MgZnPb2As4 (#82) was studied in MACE-MPA-0 (machine-learned potential), where its frequency of the lowest Γ-point optical mode (negative values denote imaginary frequencies) equals 47.04 cm-1. ScSb2Se2S2Br (C2/m) (+2% uniaxial strain along [010]) was studied in r²SCAN+D3(BJ), where its cell volume per atom equals 25 A^3/atom. FrBiBr6 (#148) (+2.25% biaxial strain in the (11-20) plane) was studied in mBEEF, where its cell volume per atom equals 41 A^3/atom. Within hybrid DFT (HSE06), TiW3CN3 (#25) is found to have a near-Fermi-level density of states (DOS, window half-width ≈ 0.2 eV) of 0.224 states/eV per atom. Within MACE-MPA-0 (machine-learned potential), In2BAl2N5 (#160) is found to have a cell volume per atom of 12 A^3/atom. SrZnC2O6 (R-3) was studied in BLYP, where its theoretical minimum vertical band gap equals 4.419 eV. LaYTa2O8 (#3) was studied in DFT (r2SCAN), where its harmonic mean of the directional hole effective masses equals 2.114 mₑ. Within DFT (LDA), nickel monotelluride (#166) (+2% uniaxial strain along [1-100]) (remark: without LO-TO splitting) is found to have a highest phonon wavenumber at q = 0 (without LO–TO splitting) of 253 cm-1. Within HISS, Sc2ZnAl3 (R-3m) is found to have a frequency of the lowest Γ-point optical mode (negative values denote imaginary frequencies) of 127.2 cm-1. Within DFT (LDA), wolframite-type gallium orthotantalate (+0.5% uniaxial strain along [100]) is found to have a theoretical minimum vertical band gap of 3.603 eV. Al2BiSbO8 (#71) was studied in DFT (r2SCAN), where its cell volume per atom equals 11 A^3/atom. Fr2MnI2Cl4 (#139) (+0.5% biaxial strain in the (001) plane) was studied in HSEsol, where its magnetic moment equals 0.3 μB/atom. Within BEEF-vdW, CaLa2CSn (#123) is found to have a near-Fermi-level density of states (DOS, window half-width ≈ 0.4 eV) of 0.351 states/eV per atom. MgGaInSe2Te2 (#5) was studied in vdW-DF, where its ΔE_f equals -0.7 eV/atom. Within hybrid DFT (HSE06), HfV2C2N (#156) (on the lattice of HfTi2C2N) is found to have a near-Fermi-level density of states (DOS, window half-width ≈ 0.2 eV) of 0.260 states/eV per atom. Within MACE-MPA-0 (machine-learned potential), SrNi2Si2N (#139) is found to have an isotropic shear modulus μ (Hill approximation) of 40.25 GPa, an E_VRH of 104.9 GPa, an elastic stiffness c11 of 135.5 GPa, an elastic stiffness c12 of 44.99 GPa, an elastic stiffness c13 of 70.82 GPa and an elastic stiffness c33 of 169.5 GPa. SnO2 (C2/m) was studied in DFT (PBEsol), where its cell volume per atom equals 14 A^3/atom. Experiment gives SnO2 (P42/mnm) a volume of 11.91 Å³/atom (diffraction). Within DFT (r2SCAN), ScAlN2 (P-4m2) (at 2 GPa) is found to have a frequency of the lowest Γ-point optical mode (negative values denote imaginary frequencies) of 280.7 cm-1, an isotropic average of the lattice thermal conductivity tensor at 300 K of 94.32 W/m-K, a phonon thermal conductivity κ_ph in the plane normal to c at 300 K of 109.9 W/m-K, a κ_L,c(300 K) of 63.16 W/m-K and a direction-averaged lattice contribution to the thermal conductivity at 300 K with every element isotopically pure of 94.40 W/m-K. Ti2NP (#160) was studied in MACE-MPA-0 (machine-learned potential), where its elastic stiffness c44 equals 151.2 GPa, its VRH Poisson's ratio equals 0.276, its longitudinal sound velocity v_l (polycrystalline) equals 8.678 km/s, its transverse sound velocity v_t of the polycrystalline aggregate equals 4.826 km/s and its Debye temperature (elastic) equals 696.7 K. Sc3Ni2Ga (#123) was studied in BEEF-vdW, where its near-Fermi-level density of states (DOS, window half-width ≈ 0.2 eV) equals 0.692 states/eV per atom. Within hybrid DFT (HSE06), CaSc2Rh3 (#123) is found to have a near-Fermi-level density of states (DOS, window half-width ≈ 0.2 eV) of 0.288 states/eV per atom, an isotropic shear modulus μ (Hill approximation) of 54.51 GPa, an E_VRH of 140.8 GPa, an elastic stiffness c11 of 215.4 GPa, an elastic stiffness c12 of 72.68 GPa and an elastic stiffness c13 of 61.70 GPa. Within DFT (PBEsol), lutetium nickel borocarbide (#139) (+1% uniaxial strain along [001]) is found to have a phonon-limited basal-plane resistivity at 300 K of 39.66 micro-ohm cm, a phonon-induced electrical resistivity in the c direction at 300 K of 39.07 micro-ohm cm, a λ_e-ph of 1.027 and a conduction-electron mean free path at 300 K of 3.200 nm. Measurements on unstrained LuNi2B2C (I4/mmm) find a resistivity of 46.8 μΩ cm (single crystal, in the basal plane, 295 K, in-plane resistivity), a resistivity of 36 μΩ cm (single crystal, 300 K, dc transport) and an electron–phonon coupling constant of 1.14 (single crystal, by McMillan's formula, from Tc and the Debye temperature). Li2GaVO4 (#82) was studied in LDA+U, where its cell volume per atom equals 11 A^3/atom. AuSi (#71) (on the lattice of CuSi) was studied in HSEsol (remark: without LO-TO splitting), where its highest phonon wavenumber at q = 0 (without LO–TO splitting) equals 619 cm-1. InY4Ga3 (#123) was studied in PET-OMat-S (machine-learned potential), where its cell volume per atom equals 24 A^3/atom. hafnium titanate (#109) was studied in DFT (r2SCAN), where its theoretical band-gap energy equals 2.8 eV. As measured, HfTiO4 (orthorhombic, Pbcn) has an optical gap of 3.42 eV (film, annealed, indirect allowed transition, XPS Hf:Ti 0.38:0.62, optical absorption). Within vdW-DF, In3GaAlP5 (R3m) is found to have a harmonic mean of the directional hole effective masses of 0.213 mₑ. Within HISS, Pb5Si2C (P3m1) is found to have a theoretical band-gap energy of 0.0 eV. Within PBEsol+DMFT, MnFe2Pt (#166) (remark: not the ground state) is found to have a max. long-lived d moment (PM state) of 3.398 μ_B and a maximum instantaneous local moment of a d shell of 3.607 μ_B. Within DFT (PBEsol), CsMgAgTe2 (#119) is found to have a cell volume per atom of 32 A^3/atom. La2Sn2S3OCl2 (#6) (on the lattice of La2Pb2S3OCl2) was studied in DFT (PBEsol) (remark: without LO-TO splitting), where its highest phonon wavenumber at q = 0 (without LO–TO splitting) equals 426 cm-1. Within DFT (r2SCAN), LiBaOH (#129) is found to have a cell volume per atom of 15 A^3/atom.